crystal	symmetry	case	functional	remark	result	experiment
TaNb2P3	Immm, No. 71	-	PBE	-	density of states within about 0.2 eV of the Fermi energy 0.654 states/eV per atom	-
zinc-blende FeN	F-43m	-	PBE	-	cell volume per atom 9.5 A^3/atom	volume 9.99 Å³/atom (diffraction)
ScAlN2	P3m1, No. 156	under uniaxial strain of -3.6% in the [11-20] direction, other dimensions fixed	PBEsol	-	lowest zone-centre optic mode frequency (negative when imaginary) 194.4 cm⁻¹; average electronic part of the relative permittivity 5.923; static refractive index n(0) averaged over directions 2.434	-
GaAl3O6	R-3, No. 148	(0001)-plane biaxial strain: -1%	HSE06@PBE	-	theoretical smallest direct gap 6.718 eV	GaAl3O6 (alloy, R-3c): band gap 7.88 eV (film, XPS energy-loss onset)
HfCoGe2Si2	R3m, No. 160	(11-20)-plane biaxial strain: -3%	AM05	-	cell volume per atom 15.4 A^3/atom	-
ZrP	P6_3/mmc, No. 194	at the lattice parameters of ZrAs	PET-OMat-S (machine-learned potential)	-	lowest zone-centre optic mode frequency (negative when imaginary) 82.50 cm⁻¹	-
Pd2SeS3	Pc	+0.8% biaxial strain in the (001) plane	rev-vdW-DF2	-	density of states within about 0.4 eV of the Fermi energy 0.177 states/eV per atom; strain energy 0.835 meV per atom; average in-plane stress (σxx + σyy)/2 (tensile > 0) 0.973 GPa	-
PtS2	-	freestanding sheet	PBE	-	lowest zone-centre optic mode frequency (negative when imaginary) 286.5 cm⁻¹	-
VSnS4	P2/m	-1.6% uniaxial strain along [001]	r²SCAN	-	magnetic moment per atom 0.17 μB per atom	-
Ca2FeH6	Fm-3m, No. 225	at the lattice parameters of Ca2OsH6	MACE-MPA-0 (machine-learned potential)	-	polycrystalline longitudinal sound velocity 5.581 km/s; transverse sound velocity vt of the polycrystalline aggregate 3.546 km/s; Debye temperature from elastic constants 527.8 K	-
Ba2ScMn3O8	P4/mmm, No. 123	-	PBE+U	-	magnetic moment per atom 0.86 μB per atom	-
GeTiO3	Amm2, No. 38	-	PBE	-	E_form -2.20 eV/atom	-
V2Co3Cu3	C2/m	-4.5% uniaxial strain along [001], other dimensions held	PBEsol	-	avg. NN distance rNN 2.400 Å; shortest Co nearest-neighbour distance 2.397 Å; largest Co–ligand distance in the first coordination shell 2.589 Å	-
ZnIn6SnN8	P3m1, No. 156	-	PBE	-	ρ_calc 6.618 g cm⁻³; avg. NN distance rNN 2.109 Å; lattice parameter a 7.067 Å; lattice parameter c 5.714 Å; mean bond length between the Sn site and its 4 nearest neighbours 2.101 Å	-
FePdNi2	R3m, No. 160	-2% uniaxial deformation along [0001]	EAM (force field)	-	cell volume per atom 12.1 A^3/atom	-
GeSi7	P-43m, No. 215	-3.6% biaxial strain parallel to (001), zero out-of-plane strain	PBE	without LO-TO splitting	highest Γ-point phonon frequency 533 cm⁻¹	-
SiBr3	C2/m, No. 12	-	rev-vdW-DF2	-	lowest zone-centre optic mode frequency (negative when imaginary) 22.86 cm⁻¹	-
Pb2ZrRuO6	I4mm, No. 107	-	PBEsol	-	magnetic moment per atom 0.20 μB per atom	-
CuPt-ordered In2AsSb	R3m, No. 160	(11-20)-plane biaxial strain: -0.8%	LDA	-	strain energy 1.198 meV per atom; average in-plane stress (σxx + σyy)/2 (tensile > 0) -0.790 GPa	-
Mg2ZnO3	C2/m, No. 12	-	HSE06@PBE	-	theoretical smallest direct gap 5.010 eV	-
GeSe	-	freestanding sheet, in-plane uniaxial ε = +0.8%, ⊥ shortest lattice translation	PBEsol	doubtful	harmonic mean of the directional hole effective masses 1.738 m_0	-
BiAlO3	R3c	on the lattice of BiFeO3	PBE	-	theoretical E_gap 2.87 eV	-
ZrPtS2Se2	-	freestanding sheet, -0.75% in-plane biaxial strain	r²SCAN	doubtful	E_vac − E_VBM 5.68 eV	-
Sn2PtS5Se	-	freestanding sheet	PBE	-	avg. NN distance rNN 2.457 Å; thickness between the outermost atoms 2.950 Å; lattice parameter a 6.373 Å; unit cell dimension b 11.02 Å; mean bond length between the Pt site and its 6 nearest neighbours 2.423 Å	-